DFT (r2SCAN) gives tetragonal Na₂PdH₂ (I4/mmm, no. 139) an average volume per atom of 14.1 Å^3/atom.
DFT-LDA predicts that hexagonal vanadium diboride has a N(E) within ~0.2 eV of EF of 0.398 states/eV per atom and an average Fermi velocity of 4.985 10⁵ m/s.
In experiments on SrAlSiH (P3m1), the band gap is 0.63 eV (powder, optical absorption). PBE+D3 predicts that trigonal SrAlSiH (P3m1, no. 156) has a computed energy band gap of 0.69 eV.
Experimentally, Nb2C (hcp, P63/mmc) at ambient pressure has a resistivity of 65 μΩ cm (298 K). DFT (PBEsol) predicts that trigonal Nb₂C (niobium hemicarbide) (P-3m1, no. 164) (at a pressure of 3 GPa) (remark: doubtful) has an e-ph resistivity at 300 K (I ∥ ab) of 34.11 μΩ·cm, a phonon resistivity ρph parallel to c at T = 300 K of 33.09 μΩ·cm, an e-ph coupling constant of 0.411 and a conduction-electron mean free path at 300 K of 7.175 nm.
GW (G0W0 from PBE) gives cubic sodium monosulfide ((001) plane strained biaxially by -2%) a computed energy band gap of 4.31 eV.
DFT-LDA predicts that tetragonal RhNiAl₂ (P4/mmm, no. 123) has a N(E) within ~0.2 eV of EF of 0.402 states/eV per atom and an average Fermi velocity of 4.927 10⁵ m/s.
Measurements on GaP (F-43m) find a band gap of 2.25 eV (p-type). GW (G0W0 from PBEsol) gives zinc-blende gallium monophosphide (F-43m, no. 216) ((001) plane strained biaxially by -1.5%) a computed energy band gap of 1.89 eV.
DFT (PBEsol) gives α-NaFeO2-type potassium bismuth disulfide an elastic tensor component C33 of 64.72 GPa, an elastic tensor component C44 of 26.84 GPa, a Poisson's ratio νH in the Hill approximation of 0.255, a speed of sound (longitudinal, polycrystalline) of 3.918 km/s, a shear sound speed (polycrystalline) of 2.246 km/s and a Debye temperature from elastic constants of 248.8 K.
In the lab, unstrained GeTe (Fm-3m) shows a volume of 27.27 Å³/atom (diffraction). CHGNet 0.3.0 (machine-learned potential) predicts that rhombohedral germanium(II) telluride ((11-20) plane strained biaxially by +2%) (remark: doubtful) has an average volume per atom of 27.4 Å^3/atom.
Experiment gives BN (hexagonal, P63/mmc) a band gap of 5.8 eV (298 K). RPBE+D3 predicts that w-BN (P63mc) has a computed energy band gap of 5.51 eV.
DFT (PBEsol) predicts that tetragonal LiBeAs (P4/nmm, no. 129) has an arithmetic mean of the Voigt and Reuss shear moduli of 36.83 GPa, a VRH-averaged elastic modulus E of 90.78 GPa, an elastic tensor component C11 of 158.9 GPa, an elastic tensor component C12 of 5.99 GPa and an elastic tensor component C13 of 21.91 GPa.
DFT (PBEsol) predicts that cubic CrMo₃ (Fm-3m, no. 225) has a speed of sound (longitudinal, polycrystalline) of 6.691 km/s, a shear sound speed (polycrystalline) of 3.537 km/s and a Debye temperature from elastic constants of 484.3 K.
revPBE predicts that A15 Nb₃Ga (cell parameters taken from Nb₃Sb) has a N(E) within ~0.2 eV of EF of 1.659 states/eV per atom.
DFT-LDA predicts that tetragonal LiAlTe₂ (lithium aluminum ditelluride) (I-42d, no. 122) has a CBM effective mass of 0.37 m₀.
PET-OMat-S (machine-learned potential) gives hexagonal RhAl (rhodium aluminide) (P6₃/mmc, no. 194) an incompressibility of 162 GPa.
SevenNet-0 (machine-learned potential) gives rhombohedral MgGeO₂ (R-3m, no. 166) an arithmetic mean of the Voigt and Reuss shear moduli of 41.64 GPa, a VRH-averaged elastic modulus E of 113.4 GPa, an elastic tensor component C11 of 213.4 GPa, an elastic tensor component C12 of 51.72 GPa, an elastic tensor component C13 of 107.3 GPa and an elastic tensor component C33 of 321.2 GPa.